Computed values

| Compound | Symmetry | System | measured | Functional | Remark | Result |
|---|---|---|---|---|---|---|
| KNa2Bi | Fm-3m | on the lattice of KNa2Sb | - | B3PW91 | - | calculated lowest direct band-gap energy E_dir 1.222 eV |
| Al2PSb | P3m1 | at 1 GPa | - | PBE0 | - | calculated lowest direct band-gap energy E_dir 1.593 eV |
| Be2Cd4SeTe5 | P3m1 | - | - | LDA | - | calculated lowest direct band-gap energy E_dir 0.442 eV |
| Cd4BeSeTe4 | R3m | - | - | HSE12s | - | calculated lowest direct band-gap energy E_dir 1.443 eV |
| germanium(IV) sulfide | I-42d | - | - | HISS | - | calculated lowest direct band-gap energy E_dir 4.595 eV |
| MgTiIrGa | F-43m | - | - | WC | - | calculated lowest direct band-gap energy E_dir 1.148 eV |
| chalcopyrite MgSiN2 | I-42d | +3% biaxial strain in the (001) plane | MgSiN2 (Pna21): smallest direct gap 6.35 eV (film, optical transmittance) | HSE06 | - | calculated lowest direct band-gap energy E_dir 4.969 eV |
| GeSiO4 | P222_1 | in the unit cell of SnSiO4 | - | HSE12 | - | calculated lowest direct band-gap energy E_dir 6.283 eV |
| Cs2PbBrI3 | Immm | -0.8% (001) biaxial strain | - | MGGAC | - | calculated lowest direct band-gap energy E_dir 2.490 eV |
| Sc2InAl2N5 | C2/m | - | - | HISS | - | calculated lowest direct band-gap energy E_dir 3.866 eV; hole conductivity effective mass (directional harmonic mean) 0.586 m_e |
| MgVPO2F8 | Cm | - | - | DD-RSH-CAM | - | calculated lowest direct band-gap energy E_dir 8.302 eV |
| ZnAl2SiO6 | R3 | - | - | HSE06 | - | calculated lowest direct band-gap energy E_dir 6.808 eV |
| Na2AuAs | Cmcm | - | - | HSE06 | - | calculated lowest direct band-gap energy E_dir 0.799 eV |
| PbGe3O8 | Cmmm | - | - | MN12-SX | - | calculated lowest direct band-gap energy E_dir 2.080 eV |
| Ga2In2AlN5 | R-3m | on the lattice of Sc2In2AlN5 | - | DD-PBE0 | - | calculated lowest direct band-gap energy E_dir 1.698 eV |
| cooperite (platinum monosulfide) | - | - | optical gap 0.8 eV (298 K) | BLYP | doubtful: the gap is so narrow that the bands may be crossed or inverted | calculated lowest direct band-gap energy E_dir 0.130 eV |